formula & space group & case & theory & remark & result & observed \\
\hline
NiCu & Pm$\bar{3}$m & - & mBEEF & - & DOS near E$_{F}$ (about ±0.2 eV) 0.856 states/eV per atom; Fermi-surface average of v$_{F}$ 3.525 10⁵ m/s; spin polarisation in the vicinity of the Fermi level -59.59 %; largest atomic spin magnetic moment 0.450 Bohr magnetons & - \\
InAlBP$_{3}$ & Cm & - & rMGGAC & - & m$_{e}$* 0.35 m_e & - \\
LaScGa$_{2}$ & Fm$\bar{3}$m & - & r²SCAN & - & formation enthalpy -0.59 eV per atom & - \\
RbNaMg$_{2}$As$_{2}$ & P4mm & - & PBE0 & - & lowest optical phonon frequency at Γ (imaginary shown as negative) 72.72 cm^-1 & - \\
Ba2In3Ge & R-3m & - & r²SCAN & - & formation enthalpy -0.53 eV per atom & - \\
Mo$_{3}$Ag & Immm & - & EAM (force field) & doubtful: it relaxed to a cell whose proportions differ from the given one's by over 8% & cell volume per atom 16.3 Å3/atom & - \\
In$_{6}$WO$_{12}$ & R$\bar{3}$ & -1.2% uniaxial strain parallel to [0001] & SevenNet-0 (machine-learned potential) & - & cell volume per atom 12.9 Å3/atom & unstrained In6WO12 (R-3): volume = 12.19 Å³/atom (diffraction) \\
ZrRu$_{6}$P$_{4}$ & P$\bar{6}$m2 & - & GGA-PBEsol & without LO-TO splitting & highest Γ-point phonon frequency 467 cm^-1 & - \\
Ta$_{3}$W$_{2}$Mo & P4/mmm & - & r²SCAN & - & intrinsic resistivity at 300 K 7.0 μΩ cm & - \\
SrVF6 & R-3m & -1% biaxial strain in the (11-20) plane & r²SCAN & - & lowest optical phonon frequency at Γ (imaginary shown as negative) -42.13 cm^-1 & - \\
SrPbCu$_{2}$As$_{2}$ & P$\bar{3}$m1 & - & PET-OMat-S (machine-learned potential) & - & G$_{H}$ 33.44 GPa; Hill Young's modulus E$_{H}$ 84.75 GPa; elastic constant C$_{11}$ 123.4 GPa; elastic constant C$_{12}$ 41.52 GPa; elastic constant C$_{13}$ 38.09 GPa; elastic constant C$_{33}$ 78.06 GPa & - \\
In3N2P & P3m1 & +3% uniaxial strain along [11-20], other dimensions held & r²SCAN & - & ⟨d$_{NN}$⟩ 2.257 Å; shortest In–X distance (X in the first shell) 2.176 Å; maximum first-shell bond length around indium 2.539 Å & - \\
SrAu$_{5}$ & F$\bar{4}$3m & - & GGA-PBEsol & - & lowest optical phonon frequency at Γ (imaginary shown as negative) 38.30 cm^-1; λ 0.373; electron mean free path at 300 K 8.736 nm & - \\
GaTe & R$\bar{3}$m & +1.5% uniaxial strain parallel to [11$\bar{2}$0] & LDA & - & cell volume per atom 29.5 Å3/atom & unstrained GaTe (C2/m): volume = 29.94 Å³/atom (diffraction) \\
MgNaN & Ama2 & - & r²SCAN & doubtful & formation enthalpy -0.07 eV per atom & - \\
NaBaAlH6 & F-43m & - & GGA-PBEsol & - & compression modulus 34 GPa & - \\
ZnInGaTe$_{4}$ & I$\bar{4}$ & - & GGA-PBEsol & - & cell volume per atom 31.0 Å3/atom & - \\
MgTe & Fm-3m & - & PET-OMat-S (machine-learned potential) & - & cell volume per atom 26.6 Å3/atom & MgTe (P63mc): volume = 33.00 Å³/atom (diffraction) \\
CdNbIr$_{2}$ & P4/mmm & - & vdW-DF-C09 & - & formation enthalpy -0.26 eV per atom & - \\
Ti3ZnC2 & P63/mmc & - & r²SCAN & - & phonon-limited basal-plane resistivity at 300 K 17.87 μΩ cm; 300 K lattice-scattering resistivity along c 76.40 μΩ cm; λ 0.280; electron mean free path at 300 K 8.458 nm & - \\
Pd$_{3}$Au & I4/mmm & under biaxial strain of -2.25% in the (100) plane & r²SCAN & - & cell volume per atom 15.4 Å3/atom & - \\
PdSnSe$_{4}$ & C2/m & - & HSE06+D3(BJ) & - & cell volume per atom 21.8 Å3/atom & - \\
MoSi$_{2}$C$_{3}$ & Imm2 & - & HSE & - & formation enthalpy 0.28 eV per atom & - \\
La$_{2}$RuTe & R$\bar{3}$m & - & GGA-PBEsol & - & cell volume per atom 28.8 Å3/atom & - \\